Calculated properties

revTPSS run on monoclinic N5Sc4Y (space group #12) (remark: doubtful: it includes the strain energy of another functional's geometry) finished: heat of formation = -1.9 eV per atom
r²SCAN+D3(BJ) run on α-INZr (space group #59), ultrathin sheet, 2-layer-thick film finished: electron band mass = 0.30 m0
HSE06@PBE run on orthorhombic ordered W0.5Mo0.5S2 (space group #59), ultrathin sheet, 2-layer-thick film finished: ionization energy = 5.6 eV
PBE run on KAlF4, (100) film, about 7 Å thick (on the ordered crystal's own axes), with Cl for the outermost F finished: ionization energy = 7.8 eV
SevenNet-l3i5+D3(BJ) (machine-learned potential) run on Sn3SiO8 (space group Cmmm), Cl substituting for O (next to 1 Si and 2 Sn), 1 in 16 finished: ΔE_sub = 3.3 eV
HSE06@PBE run on tetragonal BiO4Ta (space group #141) finished: calculated energy band gap = 3.9 eV [observed: BiO4Ta (P-1): band gap 2.77 eV (powder, UV-visible diffuse reflectance)]
HSE06@PBE run on rhombohedral BiSbSe2Te (space group #166), ultrathin sheet, 3-layer-thick film finished: ionization energy = 5.4 eV
PBEsol run on (11-20) trigonal EuP2Zn2 surface (space group #164), 8.0 Å slab finished: max. atomic spin moment m_s = 6.768 μB
PBE run on (110) rutile-type O2Si surface, 8.9 Å slab finished: ionization energy = 7.7 eV [observed: O2Si (amorphous): ionisation energy 9.4 eV]
PBE run on zinc blende CTa, neutral C-site vacancy (VC), 32-site supercell, μ_C at the C-rich limit finished: defect formation enthalpy ΔH_f = 2.1 eV
PBE run on monoclinic ReS6Se2W3 (space group #8) (remark: doubtful) finished: DOS near E_F (about ±0.4 eV) = 0.293 states/eV per atom
LDA run on face-centered cubic Ni, Zn at a substitutional site (ZnNi), 12.5% Zn doping finished: lattice constant a = 3.450 Å, ⟨d_NN⟩ (dopant site, 12-fold coordination) = 2.440 Å, per-atom volume change ΔV/V_0 = 2.171 %
SevenNet-0 (machine-learned potential) run on InAlN2 (space group P3m1), neutral Al vacancy (site 1 of 3), 36-atom cell, from the pure elements finished: defect formation enthalpy ΔH_f = 7.6 eV
PBEsol run on Fe2CoNi (space group Pmmm), (110) surface, 6.2 Å film finished: work function φ = 4.8 eV
PBEsol run on rhombohedral CuPd (space group #166) finished: cell volume per atom = 13 Å3/atom [observed: CuPd (Pm-3m): volume 13.34 Å³/atom (diffraction)]
PET-MAD-S 1.6 (machine-learned potential) run on monoclinic Al2B4NP5 (space group #8) finished: B_0 = 154 GPa